Task: estimate the LDA result for NbTa2Mo3 (Amm2).
Answer: density of states within about 0.2 eV of the Fermi level 0.609 states/eV per atom

Q: What does LDA give for HfSnS2Se2 (Cm) (-3% uniaxial strain parallel to [001])?
A: The density of states within about 0.2 eV of the Fermi level is 0.188 states/eV per atom.

Q: What does WC give for Cs3AgTe (P6_3/m) (-1.5% uniaxial strain parallel to [0001]) (remark: doubtful)?
A: The density of states within about 0.2 eV of the Fermi level is 0.347 states/eV per atom.

Task: estimate the HSE result for Hf2WPd (P4/mmm).
Answer: density of states within about 0.2 eV of the Fermi level 0.527 states/eV per atom, mean Fermi velocity 5.601 10⁵ m/s, shear modulus (Hill average) 60.32 GPa, Young's modulus (Hill average) 161.5 GPa, elastic constant C11 246.9 GPa and elastic constant C12 152.7 GPa

Q: What does HSEsol give for FeGe2 (I4/mcm) (+0.8% biaxial strain in the (110) plane)?
A: The density of states within about 0.2 eV of the Fermi level is 0.215 states/eV per atom, the spin polarisation near the Fermi level is 49.35 %, the largest spin moment on one atom is 2.565 μB, the energy relative to the unstrained cell is 1.475 meV/atom and the mean in-plane stress, positive in tension is 2.015 GPa.
In the lab, unstrained FeGe2 (tetragonal Al2Cu type, I4/mcm) shows an ordered moment of 1.2 μB (for Fe).

Task: estimate the r²SCAN result for Zn2ZrTi (P4mm).
Answer: density of states within about 0.2 eV of the Fermi level 0.768 states/eV per atom, mean Fermi velocity 3.031 10⁵ m/s, Drude plasma energy (mean over directions) 3.959 eV, Drude plasma energy (in the basal plane) 4.436 eV, Drude plasma energy (along c) 2.768 eV and resistivity times mean free path, ρλ (mean over directions) 11.95 10⁻¹⁶ Ω m²

Q: What does HSE12s give for TiVGe (I4/mmm)?
A: The density of states within about 0.2 eV of the Fermi level is 0.440 states/eV per atom.

Q: What does HSE give for NbRuCo2 (P4/mmm) (+1.5% shear strain between [001] and [110])?
A: The density of states within about 0.2 eV of the Fermi level is 0.545 states/eV per atom, the mean Fermi velocity is 5.087 10⁵ m/s, the energy relative to the unstrained cell is 1.592 meV/atom and the shear stress is 2.767 GPa.

Task: estimate the r²SCAN result for CrB-type VB (Cmcm).
Answer: density of states within about 0.2 eV of the Fermi level 0.282 states/eV per atom, mean Fermi velocity 4.151 10⁵ m/s, shear modulus (Hill average) 246.1 GPa, Young's modulus (Hill average) 574.1 GPa, Poisson's ratio (Hill average) 0.166 and longitudinal speed of sound in a polycrystal 10.38 km/s

Task: estimate the HSE result for NbVN2 (P3m1) (at the lattice parameters of NbAlN2).
Answer: density of states within about 0.2 eV of the Fermi level 0.295 states/eV per atom and mean Fermi velocity 4.270 10⁵ m/s

Q: What does GGA-PBEsol give for Ru2Si (Fm-3m)?
A: The density of states within about 0.2 eV of the Fermi level is 1.103 states/eV per atom and the mean Fermi velocity is 4.991 10⁵ m/s.

Q: What does r²SCAN give for W2PtPd3 (Pmm2)?
A: The density of states within about 0.2 eV of the Fermi level is 0.523 states/eV per atom.

Q: What does WC give for LaScP2 (P4/mmm)?
A: The density of states within about 0.2 eV of the Fermi level is 0.140 states/eV per atom.

Task: estimate the LDA result for TiAlGe (P-62m).
Answer: density of states within about 0.2 eV of the Fermi level 0.879 states/eV per atom and largest spin moment on one atom 0.000 μB

Task: estimate the r²SCAN result for PtPd2Si2 (P4/mbm).
Answer: density of states within about 0.2 eV of the Fermi level 0.167 states/eV per atom

Q: What does GGA-PBEsol give for La2Rh4NiPdB2 (I4/mmm) (+1.5% uniaxial strain parallel to [001])?
A: The density of states within about 0.2 eV of the Fermi level is 0.178 states/eV per atom, the energy relative to the unstrained cell is 2.363 meV/atom and the uniaxial stress, positive in tension is 3.309 GPa.

Q: What does HSE03+SOC give for Hf2TiN2 (R-3m) (remark: doubtful: the average over energy may be far from the value at the Fermi level itself, and can even change the other way)?
A: The density of states within about 0.2 eV of the Fermi level is 0.301 states/eV per atom.

Task: estimate the GGA-PBEsol result for TiZr5C3 (R3) (at the lattice parameters of TiTa5C3).
Answer: density of states within about 0.2 eV of the Fermi level 0.728 states/eV per atom

Task: estimate the LDA result for TiCo4Ag3 (I4/mmm).
Answer: density of states within about 0.2 eV of the Fermi level 1.313 states/eV per atom, spin polarisation near the Fermi level -64.94 % and largest spin moment on one atom 1.243 μB

Q: What does r²SCAN give for VRuPtPd (Pmmm) (on the lattice of TaRuPtPd)?
A: The density of states within about 0.2 eV of the Fermi level is 0.996 states/eV per atom and the mean Fermi velocity is 2.926 10⁵ m/s.

Q: What does vdW-DF2 give for γ′-Ni3Al (+2% [001] uniaxial strain, lateral dimensions fixed)?
A: The density of states within about 0.2 eV of the Fermi level is 0.969 states/eV per atom, the mean Fermi velocity is 2.291 10⁵ m/s, the spin polarisation near the Fermi level is -45.80 %, the largest spin moment on one atom is 0.251 μB, the energy relative to the unstrained cell is 2.825 meV/atom and the uniaxial stress, positive in tension is 3.792 GPa.
In the lab, unstrained Ni3Al (cubic Cu3Au type (L1_2), Pm-3m) shows an ordered moment of 0.075 μB (for Ni, magnetisation).

Q: What does HISS give for AgAl4 (R-3m)?
A: The density of states within about 0.2 eV of the Fermi level is 0.275 states/eV per atom.

Q: What does TPSS give for WPd2Ag (P4/mmm) (biaxially strained by -0.75% in the (001) plane)?
A: The density of states within about 0.2 eV of the Fermi level is 0.495 states/eV per atom and the mean Fermi velocity is 5.430 10⁵ m/s.

Q: What does r2SCAN+rVV10 give for NbF4 (I4/mmm)?
A: The density of states within about 0.2 eV of the Fermi level is 0.457 states/eV per atom.